DFT results

formula	symmetry	system	measured	functional	atomic volume [Å³ per atom]
Sr4HfPbO8	P2/m	-	-	CAM-B3LYP	15.3
Cu2HgSiS4	I-42m	-	-	r²SCAN	19.2
MgY3N	Pm-3m	+1.5% biaxial strain in the (001) plane	-	optB86b-vdW	23.1
MgZn3Te4	P3m1	-	-	LDA	28.7
Ir₂BaAs₂	No. 139	-	-	HSE06	21.2
Al₂Co	No. 225	-	-	PBEsol	14.7
TaNi3	P63/mmc	-	TaNi3 (Pmmn): volume 12.22 Å³/atom (diffraction)	PBEsol	11.9
YCa₂Se₃	No. 12	-	-	PET-OMAD-S (machine-learned potential)	24.2